Simulation summary

formula  symmetry  theory  result  lab value
tetragonal SrCuSF  P4/nmm  DFT-r2SCAN  lattice parameter a 3.938 Å; c 8.669 Å; ρ 4.995 g/cm3; nearest-neighbor distance averaged over all atoms 2.434 Å  a = 3.957, c = 8.66 Å (diffraction)
InSi5  P4/mmm  optB88-vdW  DOS near E_F (about ±0.2 eV) 0.453 states/eV per atom  -